First-principles data

crystal; space group; case; method; remark; result; measured
Pt₂CuGa; Cmmm, orthorhombic; -; PET-MAD-S 1.6 (machine-learned potential); -; atomic volume 14.0 A^3/atom; -
ordered CdBe₂S₂.₅Se₀.₅; R3m, rhombohedral; -; PET-OMAD-S (machine-learned potential); without LO-TO splitting; top zone-centre optical mode 635 cm^-1; -
Ba₂NiHg; R3m, rhombohedral; -; r2SCAN; -; atomic volume 39.1 A^3/atom; -
LuIn₂AuO₆; P1̄, triclinic; -; MACE-MPA-0 (machine-learned potential); -; "G_H 46.56 GPa; Young's modulus E in the Hill approximation 125.9 GPa; Poisson's ratio from the Hill-averaged bulk and shear moduli 0.352; polycrystalline P-wave velocity 4.781 km/s; aggregate shear-wave velocity V_S 2.286 km/s; θ_D from the mean sound velocity 325.5 K"; -
sodium lutetium sulfide (NaLuS₂); R3̄m, rhombohedral; (0001) in-plane biaxial strain of +3%, no out-of-plane cell relaxation; DD-RSH-CAM; -; calculated minimum vertical band gap 5.135 eV; -
Ga₂Al₅P₄As₃; R3m, rhombohedral; -; HSE06; -; "calculated minimum vertical band gap 2.220 eV; m_h* (harmonic average over directions) 0.301 mₑ"; -
NaCdClBr₂; P2₁/m, monoclinic; -; r2SCAN; -; "lowest optical phonon frequency at Γ (imaginary shown as negative) 42.03 cm^-1; average ε_∞ 3.136; static refractive index n(0) averaged over directions 1.771"; -
BaRaSe2; Pmmm; 3 + 3 superlattice; HSE06; -; calculated energy gap 2.93 eV; -
rubidium dichloroiodide (RbICl₂); R3̄m, rhombohedral; -; HSE06; -; calculated energy gap 3.20 eV; -
MgScPt; Cmcm, orthorhombic; (001)-plane biaxial strain: -3%; PET-OMat-S (machine-learned potential); without LO-TO splitting; top zone-centre optical mode 354 cm^-1; -
In₃Ga₂Al₂P₇; R3m, rhombohedral; -; LDA; doubtful: it includes the strain energy of another functional's geometry; formation enthalpy -0.35 eV per atom; -
RuAsSe; P21/c; -; optB88-vdW; doubtful: it includes the strain energy of another functional's geometry; formation enthalpy -0.35 eV per atom; -
HfCu₄Zn; F4̄3m, cubic; -; PBEsol; doubtful; "λ_e-ph 0.107; mean free path l_e of conduction electrons at 300 K 22.69 nm"; -
Mn₂AlSi₂; P3̄m1, trigonal; -; r2SCAN; not the ground state; magnetic moment 0.92 μB per atom; -
ordered BaS₀.₂₅Se₀.₇₅; P4/mmm, tetragonal; -; HSE03; -; "calculated minimum vertical band gap 2.632 eV; m_h* (harmonic average over directions) 0.528 mₑ; G_H 23.21 GPa; Young's modulus E in the Hill approximation 58.13 GPa; C11 68.23 GPa; C12 33.75 GPa"; -
Li₂GeMoN₄; I4̄, tetragonal; (001)-plane biaxial strain: -1%; optB88-vdW; -; calculated minimum vertical band gap 1.753 eV; -
CaCo2Ge2; I4/mmm; -; TM; -; atomic volume 15.7 A^3/atom; -
La₂Ni₃Ga; P6̄m2, hexagonal; -; r2SCAN+SOC; -; density of states within about 0.2 eV of the Fermi energy 0.838 states/eV per atom; -
BaAuAl₆; P4/mmm, tetragonal; -; PET-OMAD-S (machine-learned potential); -; "G_H 35.68 GPa; Young's modulus E in the Hill approximation 90.70 GPa; C11 110.9 GPa; C12 33.17 GPa; C13 49.85 GPa; C33 107.9 GPa"; -
ZnTe; P63mc; at 1 GPa; r2SCAN; without LO-TO splitting; top zone-centre optical mode 205 cm^-1; ZnTe (zinc blende, F-43m) at ambient pressure: highest zone-centre phonon 177 cm⁻¹ (single crystal, 300 K, off-resonance Raman)
CsKPdBr₄; I4̄m2, tetragonal; -; PBEsol; -; "m_h* (harmonic average over directions) 3.020 mₑ; G_H 5.59 GPa; Young's modulus E in the Hill approximation 14.22 GPa; maximum zone-centre vibrational frequency of the computational cell 254.5 cm^-1; mixing enthalpy with respect to I4/mmm Cs₂PdBr₄ and I4/mmm K₂PdBr₄ 14.63 meV atom⁻¹; Poisson's ratio from the Hill-averaged bulk and shear moduli 0.272"; -
PdNi2Ga; P4/mmm; +1.6% biaxial strain in the (110) plane; r2SCAN+SOC; -; "density of states within about 0.2 eV of the Fermi energy 0.652 states/eV per atom; largest on-site spin moment 0.472 μ_B; highest atom-resolved orbital moment m_L in absolute value 0.032 μ_B"; -
TiPtAg; I4mm, tetragonal; -; PBEsol; -; "density of states within about 0.2 eV of the Fermi energy 0.523 states/eV per atom; average Fermi velocity 3.430 10⁵ m/s; G_H 54.18 GPa; Young's modulus E in the Hill approximation 147.1 GPa; C11 214.0 GPa; C12 192.5 GPa"; -
LiPd₂Sn; Fm3̄m, cubic; -; BEEF-vdW; "doubtful: the result may have an error that comes from the set-up or the analysis; without LO-TO splitting"; top zone-centre optical mode 390 cm^-1; -
MoIrAl; Imma, orthorhombic; -; MACE-MPA-0 (machine-learned potential); -; formation enthalpy -0.29 eV per atom; -
wurtzite AlP; P63mc; -; PBEsol; -; atomic volume 20.4 A^3/atom; -
BeHgS2; R3m; -; HSE06; -; calculated energy gap 1.82 eV; -
rock-salt indium monoselenide; Fm3̄m, cubic; -; r2SCAN; without LO-TO splitting; top zone-centre optical mode 92 cm^-1; InSe (gamma (layered), R3m): highest zone-centre phonon 227 cm⁻¹ (Raman)
magnesium metastannate (MgSnO₃); P2₁/m, monoclinic; (001)-plane biaxial strain: -1.5%; optB88-vdW; -; "elastic strain energy 3.039 meV atom⁻¹; mean in-plane stress σ_∥ (positive = tensile) -2.123 GPa"; -
Ba₂SrPbPt₂O₆; Cm, monoclinic; (010) in-plane biaxial strain of +1.6%, no out-of-plane cell relaxation; r2SCAN; without LO-TO splitting; top zone-centre optical mode 574 cm^-1; -
Hf3ZrTi2Au3Cu3; Cmm2; +2.4% uniaxial strain along [001]; r2SCAN; -; lowest optical phonon frequency at Γ (imaginary shown as negative) 55.97 cm^-1; -
InSiS3; P-31m; -0.5% biaxial strain in the (0001) plane; LDA; without LO-TO splitting; top zone-centre optical mode 574 cm^-1; -